palladium ditelluride in Pnnm by DFT-r2SCAN → resistivity at 300 K 43 μΩ cm [experimental value: PdTe2 (P-3m1): resistivity 23 μΩ cm (single crystal, 295 K, electrical transport)]
BaPdNiAl in R3m by DFT-r2SCAN → resistivity at 300 K 24 μΩ cm
TaCuGe in P4/nmm by DFT-PBEsol → resistivity at 300 K 37 μΩ cm
VNi₂ in Immm, same cell size and shape as MoNi₂ by DFT-r2SCAN → resistivity at 300 K 23 μΩ cm
Zr₅Cd in P4/mmm by DFT-r2SCAN → resistivity at 300 K 68 μΩ cm
Ru₃Ir in P6̄m2 by DFT-PBEsol → resistivity at 300 K 7 μΩ cm
ordered Ba₀.₅Sr₀.₅Mg₂ in F4̄3m by DFT-r2SCAN → resistivity at 300 K 38 μΩ cm
Ti₂Ru₃AgAl₂ in I4̄m2 by DFT-r2SCAN → resistivity at 300 K 27 μΩ cm
ScW₂Al₄ in I4/mmm by DFT-r2SCAN → resistivity at 300 K 18 μΩ cm
Ta₂NbMo₃C₃ in P3m1 by DFT-PBEsol → resistivity at 300 K 13 μΩ cm
ScAuSn in P6₃mc by DFT-PBEsol (remark: doubtful) → resistivity at 300 K 45 μΩ cm
LaIr₃Pt₂ in P6/mmm by DFT-PBEsol → resistivity at 300 K 29 μΩ cm